Calculations on CuGaSeS [I212121] with r²SCAN yield a volume of 20 Å³/atom.
Calculations on lanthanum fluorosulfide (LaSF) [P63/mmc] with r²SCAN yield a volume of 20 Å³/atom. When LaSF (P4/nmm) is measured, the volume is 18.96 Å³/atom (diffraction).
With LDA, we obtain for Li2AgIn [F-43m] a volume of 16 Å³/atom. Experiment gives it a volume of 17.74 Å³/atom (diffraction).
With BEEF-vdW, we obtain for Pt2CuGa [Fm-3m] a volume of 15 Å³/atom.
With GGA-PBEsol, we obtain for Ag2Al2Se2TeS [P1] (at 2 GPa) a volume of 23 Å³/atom.
With GGA-PBEsol, we obtain for Rh2CuNi3 [Cmmm] a volume of 12 Å³/atom.
Calculations on vanadium disulfide (VS2) [R-3m] with r2SCAN+rVV10 (remark: not the ground state; doubtful) yield a volume of 17 Å³/atom.
Calculations on HfZrO4 [I-4m2] (+0.75% biaxial strain in the (001) plane) with vdW-DF-C09 yield a volume of 14 Å³/atom.
Calculations on LaTlOSe2 [Aem2] with GGA-PBEsol yield a volume of 23 Å³/atom.
Calculations on chalcopyrite silver gallium sulfide [I-42d] with HSE yield a volume of 22 Å³/atom. In experiments on it, the volume is 21.30 Å³/atom (diffraction).
With r²SCAN, we obtain for NaGaIn2Br6 [R-3] a volume of 31 Å³/atom.
Calculations on La3Y2LuSb3P3 [Cm] with r²SCAN yield a volume of 28 Å³/atom.
Calculations on Mg3BeO4 [P63mc] with mBEEF yield a volume of 10 Å³/atom.
With HSE, we obtain for Sr2SeH2 [I4/mmm] a volume of 20 Å³/atom.
Calculations on B3P2Sb [Imm2] with MS-B86bl yield a volume of 14 Å³/atom.
With SevenNet-l3i5+D3(BJ) (machine-learned potential), we obtain for TaNb2N3 [Imm2] a volume of 11 Å³/atom.
With GGA-PBEsol, we obtain for TiVRu2Si4 [P4/mmm] a volume of 13 Å³/atom.
Calculations on MgHg4STe4 [I-4m2] (at 1.5 GPa) with r²SCAN yield a volume of 32 Å³/atom.
Calculations on baddeleyite-type hafnium oxide (at 4 GPa) with GGA-PBEsol yield a volume of 11 Å³/atom. As measured, HfO2 (P21/c) at ambient pressure has a volume of 11.53 Å³/atom (diffraction).
Calculations on SnReS4 [R3m] with HSE06+D3(BJ) yield a volume of 19 Å³/atom.
With BEEF-vdW, we obtain for InAl3Sb4 [Amm2] a volume of 32 Å³/atom.
With r²SCAN, we obtain for Sr2CoAuP [P4/mmm] a volume of 27 Å³/atom.
With r²SCAN, we obtain for TiPtSi [F-43m] (+2% biaxial strain in the (110) plane) a volume of 17 Å³/atom.
With MS2, we obtain for Na2CdZnF6 [Fm-3m] a volume of 15 Å³/atom.